First-principles data

BaSr3Cu8(BO3)8 in P222 by r2SCAN => volume 12.6 Å³ per atom
BaPbSn2Se4 in P2/m by r²SCAN+rVV10 => volume 29.8 Å³ per atom
Tl4Pd3Cl10 in I-42d by r²SCAN+rVV10 => volume 25.5 Å³ per atom; vs measured: volume 26.48 Å³/atom (diffraction)
EuRhIn2 in Cmcm by r2SCAN => volume 22.9 Å³ per atom
MnRhZnGa in F-43m by r2SCAN => volume 13.7 Å³ per atom
PuRu3C in Pm-3m by r2SCAN => volume 14.3 Å³ per atom
Cd3(SeO3)2(SeO4) in P21 by r2SCAN => volume 14.4 Å³ per atom; vs measured: volume 14.24 Å³/atom (293 K, diffraction)
Ho2Al3Ge4 in Cmce by r2SCAN => volume 19.0 Å³ per atom
Y2RhCu in Amm2 by r2SCAN => volume 21.3 Å³ per atom
Sc2TaIr5B2 in P4/mbm by r2SCAN => volume 14.0 Å³ per atom
GaTeSe2 in P1 by r²SCAN+rVV10 => volume 29.8 Å³ per atom
La5Zn2Ga5 in C2/m by r2SCAN => volume 25.5 Å³ per atom
Sr2In6Sn in P-3m1 by r2SCAN => volume 28.8 Å³ per atom
CoF2·2H2O in P-1 by r²SCAN+U+rVV10 => volume 8.1 Å³ per atom
HfNiPtCu in I-4m2 by r2SCAN => volume 14.3 Å³ per atom
Ba3RhZn2 in Pnma by r2SCAN => volume 34.3 Å³ per atom
Fe2NiZn in P4mm by r2SCAN => volume 11.9 Å³ per atom
LaCu2Ag2 in I4/mmm by r2SCAN => volume 19.3 Å³ per atom
hexagonal Laves phase FeBe2 by r2SCAN => volume 8.6 Å³ per atom; vs measured: volume 8.84 Å³/atom (diffraction)
LaScNi2Ge2 in P-3m1 by r2SCAN => volume 18.1 Å³ per atom
SrTiV2O8 in P-3m1 by r2SCAN => volume 14.6 Å³ per atom
CuNiGe2O6 in C2/c by r²SCAN+U => volume 10.9 Å³ per atom
Mn3Fe in Cmmm by r2SCAN => volume 13.5 Å³ per atom
Zr2Se3 in C2/m by r2SCAN => volume 23.2 Å³ per atom
C16H8S3 in Pmn21 by r²SCAN+rVV10 => volume 11.0 Å³ per atom
Sr3Mg2Au3In in Amm2 by r2SCAN => volume 26.4 Å³ per atom
Ni2Pt3Cu in P4/mmm by r2SCAN => volume 13.3 Å³ per atom
Mg4RhPt2 in R-3m by r2SCAN => volume 17.2 Å³ per atom
LaAg2In2 in I4/mmm by r2SCAN => volume 24.4 Å³ per atom
Mn2(PO4)3 in R-3 by r²SCAN+U => volume 11.9 Å³ per atom
BiPdPtO6 in P-31c by r2SCAN => volume 12.4 Å³ per atom
MnBPO4(OH)2 in P3121 by r²SCAN+U => volume 9.7 Å³ per atom